First-principles data

Compound, Space group, Method, Remark, Highest zone-center phonon frequency [cm⁻¹], experimental value
RbKWO4, Cm, DFT-r2SCAN, without LO-TO splitting, 941, -
Be2RuC6N6, "Immm, No. 71", r²SCAN+rVV10, without LO-TO splitting, 2269, -
Li3CuCl4, Pm-3m, DFT-r2SCAN, without LO-TO splitting, 229, -
WHg2Te2O8, "P-1, No. 2", DFT-HSE06, without LO-TO splitting, 986, -
zirconium pyrovanadate (ZrV2O7), "Pnnm, No. 58", DFT-r2SCAN, without LO-TO splitting, 1052, "ZrV2O7 (Pa-3): highest zone-centre phonon = 1023 cm⁻¹ (powder, 295 K, Raman)"
W2Hg2TeSe3, "P3m1, No. 156", r²SCAN+rVV10, without LO-TO splitting, 302, -
caesium uranate (Cs2UO4), "I4/mmm, No. 139", DFT-r2SCAN, without LO-TO splitting, 667, -
SnGeTe2, Cm, r²SCAN+rVV10, without LO-TO splitting, 156, -